{"compound": "orthorhombic Cd4ZnO5", "space_group": "Cmc21, #36", "system": "temperature: 300", "method": "Boltzmann equation in the hybrid HSE06", "direction-averaged lattice thermal conductivity κ_lat at room temperature from the HSE06 phonon BTE [W/(m·K)]": 8.16, "LTC in the most thermally resistive direction at room temperature from the phonon Boltzmann equation at the HSE06 level [W/(m·K)]": 5.52, "highest-to-lowest directional ratio of lattice thermal conductivity κl at room temperature obtained by solving the BTE with HSE06": 2.03, "mean relative phonon linewidth at room temperature (BTE, HSE06) [%]": 1.16}
{"compound": "orthorhombic CdZnS2", "space_group": "Pmn21, #31", "method": "r²SCAN+rVV10", "atomic volume [A^3/atom]": 22.0}
{"compound": "monoclinic Li5YS4", "space_group": "C2/m, #12", "method": "r²SCAN+rVV10", "theoretical density [g/cm3]": 2.43, "E_compound − E_competing phases [meV per atom]": 16, "crystal binding energy relative to isolated atoms [eV atom⁻¹]": 4.22}
{"compound": "triclinic Rb2Fe2TiMo6O24", "space_group": "P-1, #2", "method": "r²SCAN+U", "net spin moment [Bohr magnetons per atom]": 0.00}
{"compound": "HfCuSi", "space_group": "Pnma", "system": "(001) surface", "method": "DFT (r2SCAN)", "surface formation energy [J m⁻²]": 2.07}
{"compound": "tetragonal CaGd4ON4", "space_group": "I4/m, #87", "method": "hybrid DFT (HSE06)", "theoretical minimum direct band gap [eV]": 1.13}
{"compound": "stannite-type Cu2ZnGeTe4", "system": "temperature: 300", "method": "r²SCAN+rVV10", "proportion of heat-carrying phonon scattering due to four-phonon interactions in an r2SCAN BTE calculation at room temperature [%]": 17.4, "κ-weighted median phonon MFP (r2SCAN, BTE, 300 K) [nm]": 142.5}
{"compound": "2H-GaS", "method": "r²SCAN's bands fitted to HSE06's (with spin-orbit coupling)", "input bandgap (HSE06+SOC) [eV]": 2.17}
{"compound": "trigonal BaGeTeO6", "space_group": "P312, #149", "system": "temperature: 300", "method": "hybrid DFT (HSE06)", "κL along c at room temperature (HSE06, phonon BTE) [W/(m·K)]": 4.26}
{"compound": "orthorhombic LiBaScS3", "space_group": "Cmcm, #63", "method": "DFT (r2SCAN)", "K0 [GPa]": 58}
{"compound": "tetragonal Pr2PdO4", "space_group": "I4/mmm, #139", "method": "DFT (r2SCAN)", "remark": "4f moments left out", "net spin moment [Bohr magnetons per atom]": 0.00}
{"compound": "tetragonal Mg3CdTe4", "space_group": "P-4m2, #115", "method": "r²SCAN+rVV10", "theoretical band gap [eV]": 2.46, "lab value": "Mg3CdTe4 (alloy, F-43m): band gap = 2.8 eV (film)"}
{"compound": "orthorhombic Gd2Co2Al", "space_group": "Immm, #71", "method": "DFT (r2SCAN)", "maximum local moment m_max [Bohr magnetons]": 7.27, "Js [T]": 1.58, "absolute spin polarisation at the Fermi level [%]": 31}
{"compound": "In3SnO6", "space_group": "R-3", "method": "isotropic Eliashberg theory in r²SCAN", "r2SCAN superconducting transition temperature from isotropic Eliashberg theory [K]": 0.0}
{"compound": "orthorhombic NH4Cu(HSeO3)2Cl", "space_group": "Pnma, #62", "method": "r²SCAN+U", "formation energy per atom [eV atom⁻¹]": -0.84}
{"compound": "orthorhombic MnFe2Ge3", "space_group": "Cmmm, #65", "system": "compare: mixture", "method": "DFT (LDA)", "DFT-LDA atomic volume [A^3/atom]": 13.60, "energy of formation ΔEf (DFT-LDA) [eV atom⁻¹]": -0.149, "maximum local magnetic moment (LDA) [Bohr magnetons]": 1.56}